Within r2SCAN, Y2ZrN3 [Immm] is found to have a magnetic moment of 0.00 μB per atom.
Within r2SCAN, Ti3Se3S [P63/m] is found to have a magnetic moment of 0.00 μB per atom.
Within r2SCAN, Ta3MoC4 [R-3m] is found to have an atomic volume of 11.1 Å3/atom.
chalcopyrite CuGaS2 [I-42d] was studied in r²SCAN+rVV10, where its atomic volume equals 18.4 Å3/atom. In experiments on it, the volume is 18.72 Å³/atom (diffraction).